DFT results

When Sm7Hg6Si2 (P2/m) is calculated with the Hubbard-I limit (on PBEsol, with multiplets scaled to measurement), the 4f electron-addition energy relative to the Fermi level is 0.59 eV and the Ln valence from DFT+Hubbard-I is 3. We ran r2SCAN meta-GGA on orthorhombic B2BaPt2 (No. 70) and found that its mean atomic volume is 17.0 Å³ per atom.